Calculated properties

Q: What does HSE06 hybrid DFT give for SrBa3C8 (C2, No. 5)?
A: The length of lattice vector a is 15.48 angstrom, the b-axis length is 4.631 angstrom, the lattice constant c is 7.525 angstrom, the ρ is 3.695 g/cm³, the average nearest-neighbour interatomic distance is 1.798 angstrom and the interaxial angle β in the conventional cell is 96.92 °.

Q: What does DFT (PBEsol) give for NbWSi2 (P4mm, No. 99)?
A: The lowest ω_opt(Γ) (< 0 if imaginary) is 162.5 cm⁻¹, the 300 K lattice-scattering resistivity in the basal plane is 21.18 uOhm cm, the c-axis electron-phonon resistivity at 300 K is 89.78 uOhm cm, the electron-phonon mass enhancement parameter λ is 0.561 and the electron mean free path (EMFP) at 300 K is 6.000 nm.

Q: What does r2SCAN meta-GGA give for Mg3BeAs2O (P4/mmm)?
A: The E_form is -0.9 eV/atom.

Task: estimate the EAM (force field) result for CuAgPt2 (P4mm, No. 99).
Answer: K0 171 GPa

Q: What does DFT-LDA give for GeBiTe3 (R-3, No. 148) (under uniaxial strain of +4.5% in the [1-100] direction)?
A: The mean atomic volume is 32 Å³ per atom.

Q: What does DFT (PBEsol) give for In4BAs2PSb2 (Cm, No. 8) ((001) in-plane biaxial strain of -2.4%)?
A: The mean atomic volume is 26 Å³ per atom.

Q: What does r2SCAN meta-GGA give for TlSrO6I (P312, No. 149)?
A: The computed electronic band gap is 2.2 eV.

Task: estimate the PET-MAD-S 1.6 (machine-learned potential) result for CuPd2Pt (P4/mmm, No. 123).
Answer: mean atomic volume 14 Å³ per atom

Task: estimate the DFT (PBEsol) result for SnY6SiC2 (Fm-3m, No. 225) (remark: without LO-TO splitting).
Answer: highest-frequency Γ mode without LO–TO splitting 504 cm⁻¹

Task: estimate the HSE06+D3(BJ) result for Sr2AsPS6 (R3) (remark: without LO-TO splitting).
Answer: highest-frequency Γ mode without LO–TO splitting 610 cm⁻¹

Task: estimate the HSE06+BSE result for AlSr2O3H (I4mm, No. 107) ((110) in-plane biaxial strain of +3%).
Answer: binding energy of the first direct exciton 0.649 eV, excitation energy of the lowest-lying bright excitonic state 4.989 eV and RI at 589 nm (incl. excitons) 2.019

Q: What does r2SCAN+rVV10 give for B-type Sc2O3 (C2/m) (+0.75% uniaxial strain along [001])?
A: The mean atomic volume is 11 Å³ per atom.
As measured, unstrained Sc2O3 (Ia-3) has a volume of 11.89 Å³/atom (296 K, diffraction).

Q: What does CHGNet 0.3.0 (machine-learned potential) give for MoTiGe2Si2 (Amm2, No. 38) (uniaxial strain ∥ [001]: +2%, transverse dimensions constant)?
A: The lowest ω_opt(Γ) (< 0 if imaginary) is 30.55 cm⁻¹.

Task: estimate the DFT (PBEsol) result for TaSb2N3 (P4/mmm) (remark: without LO-TO splitting).
Answer: highest-frequency Γ mode without LO–TO splitting 410 cm⁻¹

Task: estimate the r2SCAN meta-GGA result for GaInZn4O7 (P6_3/mmc, No. 194) (uniaxial strain ∥ [1-100]: +3%, transverse dimensions constant).
Answer: average nearest-neighbour interatomic distance 1.983 angstrom, minimum first-shell distance around Zn 1.972 angstrom and distance from Zn to its farthest first-shell neighbor 2.019 angstrom

Task: estimate the rVV10 result for Pt3SnZrSe10 (P3m1, No. 156).
Answer: elastic modulus C33 41.16 GPa, elastic modulus C44 14.69 GPa and Poisson's ratio (Hill) 0.277

Task: estimate the PET-OMAD-S (machine-learned potential) result for Cd3SrC4N8 (R-3m, No. 166).
Answer: isotropic shear modulus μ (Hill approximation) 23.24 GPa, E_VRH 63.76 GPa, elastic modulus C11 103.4 GPa, elastic modulus C12 50.99 GPa, elastic modulus C13 68.97 GPa and elastic modulus C33 217.2 GPa

Task: estimate the Stillinger-Weber (force field) result for HgZn2CdSeTe3 (Cm, No. 8).
Answer: mean atomic volume 29 Å³ per atom

Task: estimate the evGW0@PBEsol result for AlAuS2 (C2/c, No. 15) (+1.5% (001) biaxial strain, out-of-plane dimension fixed).
Answer: computed electronic band gap 1.4 eV

Q: What does vdW-DF2 give for ZnMg3O4 (Pmmm, No. 47) ((001) in-plane biaxial strain of -2.4%)?
A: The strain energy is 12.53 meV per atom and the average in-plane stress (σxx + σyy)/2 (tensile > 0) is -8.406 GPa.

Q: What does HSEsol give for MoMnFeAl (P4mm) (+2.4% biaxial strain in the (100) plane)?
A: The computed electronic band gap is 0.0 eV.

Q: What does r2SCAN meta-GGA give for Ga3InP3As (R3m, No. 160) ((0001) in-plane biaxial strain of -1%)?
A: The computed lowest direct bandgap is 0.807 eV.

Task: estimate the HSE06 hybrid DFT result for ZnBeTe2 (P-4m2, No. 115).
Answer: computed electronic band gap 2.6 eV

Task: estimate the BEEF-vdW result for Cd3MgS3Se (Cm, No. 8).
Answer: mean atomic volume 27 Å³ per atom